First-principles data

Calculations on Rb6Mg7Pb5 in I4mm with r2SCAN yield a formation energy from the elements of -0.20 eV atom⁻¹.
With r2SCAN, we obtain for Heusler Ni2TiGa in Fm-3m a volume per atom of 12.4 A^3/atom. When it is measured, the volume is 12.71 Å³/atom (diffraction).
With r2SCAN, we obtain for As7 La6 Li2 in R-3 a volume per atom of 27.9 A^3/atom.
Calculations on Co1 Fe1 P1 in P4/nmm with PBE yield a volume per atom of 11.1 A^3/atom.
With r2SCAN+U, we obtain for Mn1 O7 P1 V1 in P1 a mass density of 3.61 g cm⁻³ and an energy relative to the most stable decomposition products of 52 meV/atom.
Calculations on B1 Cl4 Cs1 in P42/nmc with HSE06 yield a theoretical Eg (direct) of 6.76 eV.
With r2SCAN+U, we obtain for He2CoFeF6 in P2/m a largest site-resolved magnetic moment of 4.06 μ_B, a μ0M of 0.00 T and an energy of the lowest non-ferromagnetic order relative to the ferromagnetic state of -205 meV per magnetic atom.
With r2SCAN+rVV10, we obtain for Cu1 F6 Rb2 Sc1 in Fm-3m a mass density of 4.34 g cm⁻³ and an E_coh of 4.73 eV atom⁻¹.
With HSE06, we obtain for Co1 Dy2 O6 Tc1 in P21/c (remark: 4f moments left out) a net magnetic moment μ of 0.60 μ_B/atom.
Calculations on LiZnSb in P63mc with PBE yield a net magnetic moment μ of 0.00 μ_B/atom.
With HSE06, we obtain for Ca2 Cd1 Sb2 in Cmc21 a volume per atom of 30.1 A^3/atom. Experiment gives Ca2 Cd1 Sb2 (Pnma) a volume of 29.25 Å³/atom (120 K, diffraction).
Calculations on Rh3 Si1 Sn2 Zr3 in P-62m with PBE yield a net magnetic moment μ of 0.00 μ_B/atom.
Calculations on Co2 O5 Rb2 in Cccm with r2SCAN yield a largest site-resolved magnetic moment of 2.66 μ_B, a μ0M of 0.00 T and an energy of the lowest non-ferromagnetic order relative to the ferromagnetic state of -528 meV per magnetic atom.
Calculations on Ca1 H2 O4 Ti1 in Fdd2 with r2SCAN+rVV10 yield a net magnetic moment μ of 0.00 μ_B/atom.
Calculations on Sc2RhAl3 in R-3m with r2SCAN yield a volume per atom of 17.1 A^3/atom.
With r2SCAN+U, we obtain for Fe1 O4 Ta1 in Cmmm a theoretical Eg (direct) of 2.38 eV.
With r2SCAN, we obtain for Ni17 Y2 in R-3m a current spin polarization (I_maj − I_min)/(I_maj + I_min) of 53 %.
With r2SCAN+rVV10, we obtain for ZrNCl in R-3m a mass density of 4.50 g cm⁻³, an energy relative to the most stable decomposition products of -194 meV/atom and an E_coh of 6.22 eV atom⁻¹.
Calculations on Lu2MgSe4 in Cmmm with r2SCAN yield a mass density of 6.56 g cm⁻³, an energy relative to the most stable decomposition products of 102 meV/atom and an E_coh of 4.75 eV atom⁻¹.
With HSE06, we obtain for Hf1 Se4 Zn2 in Cccm a theoretical bandgap energy of 1.03 eV.
Calculations on As1 Cd1 Na1 in P63/mmc with r2SCAN yield a theoretical Eg (direct) of 0.19 eV.
With vdW-DF-cx, we obtain for TiAs2S5 in C2 a formation energy from the elements of -0.58 eV atom⁻¹.
Calculations on Pt1 S2 Zn1 in P42/mmc with HSEsol yield a theoretical Eg (direct) of 2.50 eV, a mass density of 7.17 g cm⁻³ and an energy relative to the most stable decomposition products of 88 meV/atom.
With r2SCAN, we obtain for Au4 Bi1 Pr1 in F-43m a formation energy from the elements of -0.46 eV atom⁻¹.
Calculations on Al2 N4 Sc3 in P-3m1 with r2SCAN yield a volume per atom of 11.4 A^3/atom.
With r2SCAN+rVV10, we obtain for Ca2 La2 O2 S3 in R-3m a volume per atom of 21.1 A^3/atom.
With r2SCAN+rVV10, we obtain for Ge1 I3 Rb1 in Pm-3m a net magnetic moment μ of 0.00 μ_B/atom.
Calculations on Cu1 O3 Si1 in C2/c with PBEsol yield a bandwidth of the frontier d states of 1.37 eV, a largest transfer integral within the frontier d-band manifold of 0.142 eV, a number of dimensions spanned by the strong hopping paths of 2 and a frontier d-level spread of 0.00 eV.
With HSE06, we obtain for TlInSnS4 in Pmma a theoretical Eg (direct) of 2.08 eV.
With r2SCAN+D4, we obtain for Bi2 S7 Se5 Y6 in Pm a net magnetic moment μ of 0.00 μ_B/atom.
With r2SCAN, we obtain for Cl6 Eu2 Sr1 in P-3 a net magnetic moment μ of 1.56 μ_B/atom.
With r2SCAN+rVV10, we obtain for Cd1 K2 P2 Zn1 in Ibam a net magnetic moment μ of 0.00 μ_B/atom.